Simulation summary

compound; symmetry; case; functional; result; observed
AgNiTaO4; P4322; -; PBE+U; "a 6.486 Å; unit-cell parameter c 8.474 Å"; -
CoTiGe; P-62m, No. 189; (0001) biaxial strain, ε = -0.8%; PBEsol; "a 6.039 Å; unit-cell parameter c 3.751 Å; theoretical density 7.546 g cm⁻³; mean distance to the closest neighbouring atom 2.429 Å; smallest first-neighbour distance of titanium 2.591 Å; maximum first-shell Ti–neighbour separation r_max 3.095 Å"; unstrained CoTiGe (Fe2P type, P-62m): a = 6.222, c = 3.728 Å
ZrHfS2Se2; P-3m1, No. 164; -; PBE+D3(BJ); "a 3.667 Å; unit-cell parameter c 11.82 Å; theoretical density 5.933 g cm⁻³; mean distance to the closest neighbouring atom 2.611 Å; smallest first-neighbour distance of sulfur 2.551 Å; maximum first-shell S–neighbour separation r_max 2.551 Å"; -
ordered Mg0.5Zn0.5O; Cm, No. 8; (001) biaxial strain, ε = +3%; PBEsol; "a 12.06 Å; unit-cell edge length b 3.368 Å; unit-cell parameter c 5.498 Å; theoretical density 4.159 g cm⁻³; mean distance to the closest neighbouring atom 1.985 Å; smallest first-neighbour distance of oxygen 1.977 Å"; -
MgZnSi2O6; Cm; +1% uniaxial strain along [010]; PBEsol; "a 12.67 Å; unit-cell edge length b 2.927 Å; unit-cell parameter c 5.604 Å; theoretical density 3.927 g cm⁻³; mean distance to the closest neighbouring atom 1.708 Å; smallest first-neighbour distance of silicon 1.603 Å"; -
LiCs5Se3; P-62m, No. 189; under an applied pressure of 2 GPa; PBE; "a 9.146 Å; unit-cell parameter c 4.907 Å; theoretical density 4.244 g cm⁻³; mean distance to the closest neighbouring atom 3.051 Å; average distance from the Cs site to its first coordination shell 3.541 Å"; -
MnRbF5; Pmc21, No. 26; -; PBE+U; "a 5.435 Å; unit-cell edge length b 7.861 Å; unit-cell parameter c 10.91 Å"; -
SnSi5C6; P31m, No. 157; -; PBE; "a 5.493 Å; unit-cell parameter c 5.200 Å; theoretical density 4.048 g cm⁻³; mean distance to the closest neighbouring atom 1.915 Å"; -
MnIr; P4/mmm, No. 123; -3% axial strain in the [110] direction; LDA; "a 2.584 Å; unit-cell parameter c 3.616 Å; theoretical density 17.02 g cm⁻³; mean distance to the closest neighbouring atom 2.543 Å; smallest first-neighbour distance of manganese 2.543 Å; maximum first-shell Mn–neighbour separation r_max 2.597 Å"; unstrained MnIr (P4/mmm): a = 2.726, c = 3.643 Å (diffraction)
calcite-type gallium borate; -; -; r2SCAN; "a 4.582 Å; unit-cell parameter c 14.21 Å; theoretical density 4.955 g cm⁻³; mean distance to the closest neighbouring atom 1.502 Å; smallest first-neighbour distance of gallium 1.996 Å; maximum first-shell Ga–neighbour separation r_max 1.996 Å"; a = 4.566, c = 14.176 Å (single crystal, 100 K, single-crystal X-ray diffraction)
CoFeBaAs2; I-4m2, No. 119; (001) biaxial strain, ε = -1%; PBE; "a 3.882 Å; unit-cell parameter c 13.04 Å; theoretical density 6.791 g cm⁻³; mean distance to the closest neighbouring atom 2.533 Å; smallest first-neighbour distance of iron 2.317 Å; maximum first-shell Fe–neighbour separation r_max 2.317 Å"; -
MnCr5Sb3; Imm2, No. 44; -; PBE; "a 7.925 Å; unit-cell edge length b 11.54 Å; unit-cell parameter c 6.913 Å"; -
beta-silver aluminate; -; (010) biaxial strain, ε = -1.2%; PBEsol; "a 5.287 Å; unit-cell edge length b 6.989 Å; unit-cell parameter c 5.382 Å; theoretical density 5.574 g cm⁻³; mean distance to the closest neighbouring atom 1.896 Å; smallest first-neighbour distance of silver 2.298 Å"; AgAlO2 (Pna21): a = 5.431, b = 6.98, c = 5.375 Å (diffraction, on the paper's own axes)
CdB2HfO6; R-3, No. 148; under an applied pressure of 1.5 GPa; PBEsol; "a 4.894 Å; unit-cell parameter c 15.50 Å; theoretical density 6.332 g cm⁻³; mean distance to the closest neighbouring atom 1.542 Å; smallest first-neighbour distance of oxygen 1.379 Å; maximum first-shell O–neighbour separation r_max 1.379 Å"; -
V2Nb5C3N4; Imm2, No. 44; (001) biaxial strain, ε = +1.2%; PBEsol; "a 3.107 Å; unit-cell edge length b 4.380 Å; unit-cell parameter c 21.26 Å; theoretical density 7.561 g cm⁻³; mean distance to the closest neighbouring atom 2.136 Å; smallest first-neighbour distance of carbon 2.124 Å"; -
ordered Zr0.25Ti0.75O2; P2/m, No. 10; (100) biaxial strain, ε = +3%; PBE; "a 4.532 Å; unit-cell edge length b 3.147 Å; unit-cell parameter c 9.698 Å; theoretical density 4.355 g cm⁻³; mean distance to the closest neighbouring atom 1.995 Å; smallest first-neighbour distance of oxygen 1.971 Å"; -